DFT results

With r²SCAN, we obtain for YTe3 [Cmcm, no. 63] (r2SCAN structure, axes a < c < b) (remark: without dispersion, so weakly bound layers or chains may lie too far apart) a (ρ₀λ)_a, constant mean free path of 14.1 ×10⁻¹⁶ Ω m², a ρ₀λ product along b (constant mean free path approximation) of 3440 ×10⁻¹⁶ Ω m², a ρλ along the c axis at constant λ of 14.1 ×10⁻¹⁶ Ω m² and a product of bulk resistivity and electron mean free path ρ_0λ (constant λ, conductivity averaged over directions) of 21.2 ×10⁻¹⁶ Ω m². With HSE06, we obtain for Ti replacing Ga (TiGa) in GaP (remark: this method missed its lab check on levels) a free-to-bound emission linewidth at 300 K (hole capture in charge state -1) of 0.21 eV. With r2SCAN-D4//ωB97X-D3(BJ), we obtain for gaseous TaF2Cl2 (name: dichlorodifluorotantalum) (remark: not checked against measurements) an ionisation energy (vertical) of 8.12 eV, an IP_ad of 7.26 eV, a VEA of 0.79 eV, an adiabatic electron affinity of 1.80 eV and a vertical photodetachment energy of the anion of 2.56 eV. Calculations on epitaxial V strained to the in-plane lattice of Os(0001) with PBEsol (remark: the same calculation in r2SCAN+rVV10 missed its lab check on wetting; the program warned about an electronic state) yield a monolayer binding energy per adatom, relative to atoms in vacuum, for the first ML (> 0 if bound) of 6.01 eV. With r²SCAN, we obtain for an In atom (neighbours O at 2.06, 2.10, 2.10, 2.11 and 2.45 Å; nearest metal Ga at 3.01 Å; 2.39 Å from the defect) at an O vacancy (charge +2; the missing O was bonded to 3 In and 1 Ga; nearest metals In at 2.2 Å, In at 2.3 Å, In at 2.4 Å, Ga at 2.4 Å and In at 3.1 Å) in In-Ga-Zn oxide (amorphous, 4:1:1 metal atomic ratio) (remark: such values missed their lab check, which had only other elements; a learned potential made the glass) a ¹¹⁵In NMR quadrupolar coupling parameter C_Q of 226 MHz and an EFG asymmetry parameter η of 0.48. Calculations on the gas-phase reaction BCl2(NEt2) → BHCl2 + EtN=CHMe with ωB97M-V//PBE0-D3(BJ) (remark: not checked against measurements) yield a Δ‡H at 298 K (one step) of 243.1 kJ/mol, a ΔG‡ (298 K, 1 bar), one step of 244 kJ/mol, a ΔG‡ (500 K, 1 bar), one step of 243 kJ/mol and a ΔG‡ (700 K, 1 bar), one step of 242 kJ/mol. With r2SCAN-D4//ωB97X-D3(BJ), we obtain for the gas-phase dissociative ionization e⁻ + CH2SiMe3 → SiMe3⁺ + CH2 + 2 e⁻ (parent molecule: trimethylsilylmethyl radical) (remark: not checked against measurements) an E_th (thermochemical, 0 K) of 10.44 eV. With r²SCAN, we obtain for an In atom (bonded to 6 O; 2.39 Å from the defect) at an O vacancy (charge +2; the missing O was bonded to 2 In and 1 Ga; nearest metals Ga at 2.1 Å, In at 2.4 Å, In at 2.7 Å, Ga at 3.0 Å and Ga at 3.4 Å) in indium gallium oxide (amorphous, 1 In per 2 Ga) (remark: such values missed their lab check, which had only other elements; a learned potential made the glass) a ¹¹⁵In NMR quadrupolar coupling parameter C_Q of -192 MHz and an EFG asymmetry parameter η of 0.45. With PBE0-D3(BJ)//ωB97X-D3(BJ), we obtain for the gas-phase dissociative ionization e⁻ + In(OiPr)3 → In(OiPr)2 + OiPr⁺ (rearranged) + 2 e⁻ (remark: not checked against measurements) an E_th (thermochemical, 0 K) of 8.52 eV. Calculations on an O atom (bonded to 3 In; 2.84 Å from the defect) at an O vacancy holding one H (charge +1; as H on metal; the missing O was bonded to 2 In, 1 Ga and 1 Zn; nearest metals Zn at 1.8 Å, In at 2.0 Å, In at 2.1 Å, Ga at 2.8 Å and Ga at 3.5 Å) in In-Ga-Zn oxide (amorphous, 3:1:2 metal atomic ratio) with r²SCAN (remark: such values missed their lab check; a learned potential made the glass) yield a ¹⁷O C_Q of 4.83 MHz and an EFG asymmetry parameter η of 0.84. Calculations on the process C2H3Cl(g) + e⁻ → CH2CCl(g) + H⁺(g) + 2e⁻ (parent molecule: chloroethylene) with r2SCAN-D4//ωB97X-D3(BJ) yield an E_th (thermochemical, 0 K) of 17.97 eV. Calculations on an O atom (neighbours Ga at 1.89 Å (which has 4 O), Ga at 1.90 Å (4 O), Zn at 2.26 Å (5 O), In at 2.37 Å (4 O); 2.73 Å from the defect) at an O vacancy (charge +1; the missing O was bonded to 1 In and 2 Ga; nearest metals In at 2.1 Å, Ga at 2.1 Å, Ga at 2.8 Å, Ga at 3.2 Å and Ga at 3.3 Å) in In-Ga-Zn oxide (amorphous, 1:3:2 metal atomic ratio) with HSE06 on r2SCAN geometries (remark: a learned potential made the glass; it may ionize in a larger cell; this form is never the stable one in HSE06) yield an integrated s spin density within the atom's PAW sphere of 0.018 electrons and a p-orbital spin population in the atom's PAW sphere of 0.057 electrons. Calculations on an O atom (bonded to 3 In at 2.08 to 2.17 Å) (the lower in coupling of 2 such) in In-Ga-Zn oxide (amorphous, 10:1:1 metal atomic ratio) (defect-free, quenched sample 4) with HSE06 on r2SCAN geometries (remark: such values missed their lab check; a learned potential made the glass) yield a ¹⁷O C_Q of 4.55 MHz. With r2SCAN+rVV10, we obtain for trisilylamine adsorbed on 4H-SiC(0001), with one OH on each top Si atom (coverage 1.02 per nm², intact) (remark: an idealized termination) a surface deformation energy of 0.01 eV, a ΔE_def of the adsorbate of 0.07 eV, an interaction energy of adsorbate and substrate frozen in their adsorbed geometries of -0.55 eV and an adsorption energy contribution from nonlocal vdW correlation of -0.36 eV. With RPBE on rescaled rev-vdW-DF2 geometries, we obtain for the P_Ni substitutional defect 0.7 Å beneath the Ni-terminated (100) surface of δ-Ni2Si (axes b < a < c) (remark: the same calculation in rev-vdW-DF2 missed its lab check on pure metals; the clean slab may be magnetic) a formation energy of substitutional P on the Ni site relative to PH3(g) − 3/2 H2(g) and ferromagnetic Ni(s) of 0.43 eV. With r²SCAN, we obtain for vanadium on a ruthenium site at an I1-type (0001) stacking fault in Ru [P6_3/mmc, no. 194] (remark: this method missed its lab check; the reference site may not be converged) a change in fault energy per 1% of sites, estimated for a dilute random solid solution of -3.7 mJ/m². Calculations on the reaction Ir(C2H4)Cl2* → IrCl2* + C2H4* on Ir(111) with RPBE//rev-vdW-DF2 yield an activation barrier relative to the adsorbed reactant of 0.48 eV. Calculations on the gas-phase dissociative electron attachment e⁻ + BH(NMe2) → BH⁻ + NMe2 with B2GP-PLYP-D3(BJ)//ωB97X-D3(BJ) (remark: not checked against measurements) yield an E_th (thermochemical, 0 K) of 4.61 eV. Calculations on C at the Σ9 (221)[1-10] symmetric tilt grain boundary in bcc Mo (one solute atom per 0.89 nm²) with PBEsol (remark: only its sign in r2SCAN was checked against measurements) yield a Rice-Wang embrittlement energy per solute atom, signed negative for embrittlers and positive for cohesion enhancers, solute at its lowest-energy site on either fracture surface of 0.64 eV. With HSE06-D3(BJ)//r2SCAN+rVV10, we obtain for the reaction Si2H6(g) → SiH3* + SiH3* (dissociative adsorption) at the two atoms of one dimer (bare Si and bare Si) on strained Si0.5Ge0.5(001)-(2×1):H, lattice-matched in plane to Si (−2.0%), with the reaction site excluded from the H coverage (2.36 nm² cell) (remark: r2SCAN+rVV10 missed its lab check on barriers; a lower path may exist; one random arrangement of the alloy) an energy barrier measured from the adsorbed state of 0.63 eV, an E_TS − E(separated reactants) of -0.01 eV, an E_a,rev of 2.83 eV and an overall activation energy, largest rise from any state to a later one of 0.63 eV. Calculations on an O atom (neighbours Ga at 1.85 Å (which has 3 O), Zn at 2.11 Å (5 O), Zn at 2.15 Å (5 O), In at 2.30 Å (5 O); 2.78 Å from the defect) at an O vacancy (charge +1; the missing O was bonded to 2 In, 1 Ga and 1 Zn; nearest metals Ga at 1.8 Å, Zn at 1.9 Å, In at 2.7 Å, In at 2.8 Å and Zn at 3.3 Å) in amorphous In-Ga-Zn oxide (In:Ga:Zn = 2:1:2) with HSE06 on r2SCAN geometries (remark: a learned potential made the glass; this form is never the stable one in HSE06) yield an integrated s spin density within the atom's PAW sphere of 0.004 electrons and a p-orbital spin population in the atom's PAW sphere of 0.042 electrons. Calculations on the reaction HCl* → Cl* + H* on Si-terminated CoSi2(111) precovered with 2.0 Co(Cp) per nm² (1.49 nm² cell) with harmonic transition-state theory on rev-vdW-DF2 (remark: this method missed its lab check on clean surfaces' barriers; the barrier may be too low, as DFT didn't follow the whole path; any barrier to entering the layer is left out) yield a log₁₀ of the reaction probability per gas-surface collision at 300 °C, without blocking by the layer of 0.0. Calculations on the reaction PH3(g) → PH2* + H* (dissociative adsorption; PH2 goes to the Si atom and H to the As atom) at the two atoms of one dimer (bare Si and bare As) on adsorbate-free Si(001)-(2×1) (2.36 nm² cell) with transition-state theory on r2SCAN+rVV10 (remark: this method missed its lab check on barriers; a higher saddle may lie on the way; the adsorbed state is at another site) yield a log10(k/s⁻¹) from the adsorbed state at 400 °C of 3.2, a log10(k/s⁻¹) from the adsorbed state at 600 °C of 5.3, a log10(k/s⁻¹) from the adsorbed state at 800 °C of 6.7 and a log10(k/s⁻¹) from the adsorbed state at 1000 °C of 7.6. Calculations on a free-standing (110) slab of tetragonal (P42/nmc) HfO2 with 6 cation layers (indexed on a 3.6 × 3.6 × 5.2 Å cell, with 4 H2O taken up on each face per 26 Å² cell) with LDA on r2SCAN+rVV10 geometries (remark: not checked against measurements; some molecules are loosely bound and turn easily; sensitive to the arrangement of H) yield an absolute vacuum-level difference between the two surfaces of 0.01 eV. Calculations on IrSi(201) surface [Pnma, no. 62] (outer planes as cut: Si/Si/Ir/IrSi at depths of 0.0/0.4/0.7/0.9 Å, axes: 5.6 × 3.3 × 6.3 Å) with r2SCAN+rVV10//rev-vdW-DF2 (remark: not checked against measurements) yield a work function Φ of 4.88 eV. In experiments on IrSi (Pnma), the work function is 5.08 eV (photoemission in UHV). With r²SCAN, we obtain for a Ga atom (bonded to 5 O at 1.85 to 2.16 Å) in In-Ga-Zn oxide (amorphous, 3:1:1 metal atomic ratio) (defect-free, quenched sample 2) (remark: such values missed their lab check; a learned potential made the glass) a NQCC C_Q for Ga-71 of -16.3 MHz and an EFG asymmetry parameter η of 0.79. With scalar-relativistic ωB97M-V, we obtain for the Cr–Ba pair (neutral atoms, isolated) (lowest electronic state found, relative to the separate atoms) (remark: not checked against measurements) a V(r = 0.3 Å) of 8315.9 eV, a V(r = 0.35 Å) of 5622.1 eV, a V(r = 0.4 Å) of 3961.4 eV, a V(r = 0.45 Å) of 2845.0 eV, a V(r = 0.5 Å) of 2042.7 eV and a V(r = 0.6 Å) of 1100.8 eV. Calculations on one NH3 molecule in hydrogenated a-SiCN containing 39 atom % H (Si36N22C28H54 supercell) (at one cell's bottleneck, centred 1.84 Å from the nearest atom of the undisturbed glass, closest contact H to H 1.97 Å, at the transition state) with r2SCAN+rVV10 (remark: the glass is a bond-switching model) yield a 7th highest harmonic vibrational wavenumber of the guest in the rigid glass of 320 1/cm, a 8th highest harmonic vibrational wavenumber of the guest in the rigid glass of 210 1/cm, a 9th highest harmonic vibrational wavenumber of the guest in the rigid glass of 190 1/cm, a 10th highest harmonic vibrational wavenumber of the guest in the rigid glass of 140 1/cm and a 11th highest harmonic vibrational wavenumber of the guest in the rigid glass of 110 1/cm. With HSE06, we obtain for nitrogen substituting for oxygen in amorphous indium zinc oxide with In:Zn = 2:1 (at an O site originally bonded to In at 2.10 Å, In at 2.18 Å, In at 2.26 Å, In at 2.26 Å) (remark: a learned potential made the glass; not checked against measurements, and a related check on crystals missed; one site in one model) a transition level ε(-/+) measured from the VBM of 1.80 eV. Calculations on scission of surface-bound Ti(NH)Cl into surface-bound TiCl and NH on the N/Ti termination of TiN(100) with RPBE//rev-vdW-DF2 (remark: the saddle has no imaginary mode on a rigid slab) yield an activation barrier relative to the adsorbed reactant of 2.48 eV. With B2GP-PLYP-D3(BJ)//ωB97X-D3(BJ), we obtain for gaseous Rh(OMe)3 (name: trimethoxorhodium) (remark: not checked against measurements) an ionisation energy (vertical) of 8.34 eV, an IP_ad of 7.80 eV, a VEA of 0.53 eV, an adiabatic electron affinity of 1.65 eV and a vertical photodetachment energy of the anion of 2.63 eV. Calculations on Gd-doped tetragonal (P42/nmc) Hf0.5Zr0.5O2 with Gd on 6.25% of cation sites and compensating vacancies on 1.56% of O sites (stress-free, one quasi-random Hf15Zr15Gd2O63 cell) with r²SCAN (remark: the same calculation in r2SCAN+rVV10 missed its lab check; the tetragonal cell is distorted, and is tetragonal only on average; the cell is held, and may deform if free) yield a mean static relative permittivity at constant strain of 38.4, a smallest eigenvalue of the static ε_r tensor at zero strain change of 21.7, an intermediate principal static κ at fixed strain of 43.0 and a greatest principal value of the static relative permittivity tensor at zero strain change of 50.6.